La3BCCl3 (P21/m): theory against experiment

Volume. Calculations give 22.02 Å³/atom with r2SCAN. Measurements give 22.15 Å³/atom (diffraction).